Calculated properties

L12 Ga$_3$Sc (Pm$\bar{3}$m) was studied in SCAN, where its D(E) averaged from about 0.2 eV below to about 0.2 eV above E$_F$ equals 0.395 states/eV per atom.
TaTiN2 (Imm2) (on the lattice of TaVN2) was studied in r²SCAN, where its calculated band gap E$_g$ equals 0.0 eV.
Ti$_2$La$_3$N$_3$O$_4$ (I$\bar{4}$m2) (under 8 GPa pressure) was studied in GGA-PBEsol, where its volume per atom equals 13 Å³/atom.
VCsBr$_3$ (P6$_3$/mmc) (-3% (0001) biaxial strain) was studied in GGA-PBEsol, where its magnetic moment equals 0.6 Bohr magnetons per atom.
ordered SrZr$_{0.5}$Ti$_{0.5}$O$_3$ (Pmm2) was studied in GGA-PBE (remark: without LO-TO splitting), where its top zone-centre optical mode equals 736 cm^-1.
Within PBE+D3(BJ), Au$_3$In$_4$P$_7$ (R3m) (remark: doubtful: it includes the strain energy of another functional's geometry) is found to have a heat of formation of 0.0 eV atom⁻¹.
Ni$_2$SrAs$_2$ (I4/mmm) was studied in LDA, where its D(E) averaged from about 0.2 eV below to about 0.2 eV above E$_F$ equals 0.642 states/eV per atom.
When Zr0.5Ti0.5O2 (alloy, Pbcn) is measured, the band gap is 3.65 eV (diffuse reflectance at room temperature). ordered Zr$_{0.5}$Ti$_{0.5}$O$_2$ (P$\bar{4}$m2) was studied in r2SCANh, where its calculated minimum direct energy gap equals 3.628 eV.
Within MACE-MPA-0 (machine-learned potential), Fe$_2$CdO$_4$ spinel ferrite (remark: not the ground state) is found to have a volume per atom of 12 Å³/atom.
Ni$_4$PtFe$_5$ (P4/mmm) was studied in r²SCAN, where its volume per atom equals 12 Å³/atom.
SnPtCdLi (F$\bar{4}$3m) was studied in WC, where its D(E) averaged from about 0.2 eV below to about 0.2 eV above E$_F$ equals 0.244 states/eV per atom and its ⟨v$_F$⟩ equals 10.49 10⁵ m/s.
Within GGA-PBEsol, ordered Cd$_{0.5}$Zn$_{0.5}$Sn$_{0.5}$Ge$_{0.5}$O$_3$ (R3) ([0001]–[1$\bar{1}$00] shear strain: +1.8%) (remark: doubtful) is found to have a harmonic mean of the directional hole effective masses of 2.376 m_0.